First-principles data

- AlSiCN [P3m1]: HSE06+D3 mean atomic volume 10.1 Å³ per atom
- Au1 Fe8 Se15 [P1]: DFT (r2SCAN) mean atomic volume 19.6 Å³ per atom
- Rh6 Sb4 Y1 [P-6m2]: DFT (r2SCAN) mean atomic volume 18.1 Å³ per atom
- PtGe15Te8Se8 [P1]: DFT (r2SCAN) mean atomic volume 25.7 Å³ per atom
- SmPt3Se4 [Pm-3n]: DFT (r2SCAN) mean atomic volume 21.5 Å³ per atom
- Fe1 Pb31 Se32 [Pm-3m]: r2SCAN+rVV10 mean atomic volume 28.6 Å³ per atom
- Hg3Cd8NbSe12 [P1]: r2SCAN+rVV10 mean atomic volume 28.8 Å³ per atom
- spinel CdAl2S4: DFT (r2SCAN) mean atomic volume 19.5 Å³ per atom; vs measured: CdAl2S4 (I-4): volume 22.82 Å³/atom (diffraction)
- NaCl-type YC: DFT (r2SCAN) mean atomic volume 16.5 Å³ per atom
- LiIn7Si4F24 [P-43m]: PBE0 mean atomic volume 17.1 Å³ per atom
- WIr11 [P-3m1], no spin: DFT (r2SCAN) mean atomic volume 14.3 Å³ per atom
- MnSiO3 clinopyroxene: r2SCAN+U mean atomic volume 11.5 Å³ per atom; vs measured: volume 11.39 Å³/atom (diffraction)
- Ni1 V1 [P4/mmm]: DFT (r2SCAN) mean atomic volume 11.6 Å³ per atom
- Ti3S [Cmcm]: DFT (r2SCAN) mean atomic volume 15.1 Å³ per atom
- ScWN2 [P-1]: r2SCAN+rVV10 mean atomic volume 10.4 Å³ per atom
- Ge1 Pb2 S4 [P2_1/c]: DFT (r2SCAN) mean atomic volume 26.6 Å³ per atom; vs measured: volume 25.22 Å³/atom (diffraction)
- Ga2 O4 Sr1 [Ama2]: hybrid DFT (HSE06) mean atomic volume 14.8 Å³ per atom; vs measured: Ga2 O4 Sr1 (P21/c): volume 14.42 Å³/atom (diffraction)
- KGeSb [P63mc]: DFT (r2SCAN) mean atomic volume 32.1 Å³ per atom
- Pd20 Sb7 [R-3]: r2SCAN+rVV10 mean atomic volume 16.4 Å³ per atom; vs measured: volume 16.22 Å³/atom (diffraction)
- BaAg12 [I4/mmm]: DFT (r2SCAN) mean atomic volume 19.8 Å³ per atom
- Na3AuGe4 [Pmmn]: DFT (r2SCAN) mean atomic volume 24.1 Å³ per atom
- Sr7In3N2 [Cmmm]: r2SCAN+rVV10 mean atomic volume 29.5 Å³ per atom
- Fe4 Si7 Ti4 [I4/mmm]: DFT (r2SCAN) mean atomic volume 12.9 Å³ per atom
- Sb4AsTe7 [P-3m1]: vdW-DF3-opt2 mean atomic volume 31.3 Å³ per atom
- O4 Rb2 U1 [I4/mmm]: DFT (r2SCAN) mean atomic volume 18.9 Å³ per atom
- Fe1 Ni1 Si1 [Pnma]: DFT-PBEsol mean atomic volume 10.8 Å³ per atom
- AcPtAl [P213]: DFT (r2SCAN) mean atomic volume 25.7 Å³ per atom
- C1 Si1 Ta2 [P6_3/mmc]: DFT (r2SCAN) mean atomic volume 13.7 Å³ per atom
- Co1 O1 Se1 Sr1 [P6_3mc]: r2SCAN+rVV10 mean atomic volume 19.7 Å³ per atom
- Al53SbN54 [R3]: DFT (r2SCAN) mean atomic volume 10.5 Å³ per atom
- Al1 O3 V1 [R-3]: r2SCAN+rVV10 mean atomic volume 9.2 Å³ per atom
- Na2 O4 Si1 Zn1 [Pc]: r2SCAN+rVV10 mean atomic volume 12.3 Å³ per atom; vs measured: volume 12.51 Å³/atom (diffraction)